Calculated properties

In₂AlP₂As [P3m1] by PET-OMat-S (machine-learned potential) => G_VRH 31.80 GPa, VRH-averaged elastic modulus E 81.14 GPa, C11 106.8 GPa, C12 38.81 GPa, C13 32.68 GPa, C33 120.7 GPa
cupric oxide (CuO) [P4₂/mmc], (001)-plane biaxial strain: -1.5% by PET-OMAD-S (machine-learned potential) => energy relative to the unstrained structure 2.488 meV/atom, mean in-plane normal stress in the tension-positive convention -2.519 GPa
CsLiPb2Cl6 [P4/mmm], at 1.5 GPa by PBE => m_e* 0.29 mₑ
tetragonal ZrOS [P4/nmm] by GW (G0W0 from PBE) => calculated direct band gap 1.637 eV
lithium orthoantimonate (Li₃SbO₄) [Pmn2₁] by RPBE => atomic volume 13 Å3/atom [expt.: Li3SbO4 (P2/c): volume 9.49 Å³/atom (293 K, diffraction)]
Bi₂FeAlO₆ [R3], ε = +3% along [0001], all other strain components zero by LDA+U => calculated VBM–CBM gap 1.8 eV
GeSnF₄ [P4/nmm] by rev-vdW-DF2 => hole effective mass m_h* harmonically averaged over directions 1.765 mₑ
LAO (LaAlO₃) [I4/mcm] by PW91 => hole effective mass m_h* harmonically averaged over directions 1.335 mₑ
zinc telluride (ZnTe) by RPBE+U+SOC => atomic volume 30 Å3/atom [expt.: volume 28.22 Å³/atom (diffraction)]
rutile SnO2 [P42/mnm] by PBEsol => relative energy vs. the Fddd polymorph -482.1 meV/atom
cobalt(II) chloride (CoCl₂) [C2/m], same cell size and shape as MnCl₂ by r2SCAN0 => highest spin magnetic moment among all atomic sites 2.743 μ_B [expt.: unstrained CoCl2 (rhombohedral, R-3m): ordered moment 3.1 μB (for Co, neutron diffraction)]
hexagonal mercury(II) oxide, +1.5% [1-100] uniaxial strain by HSE06@PBE => calculated direct band gap 2.388 eV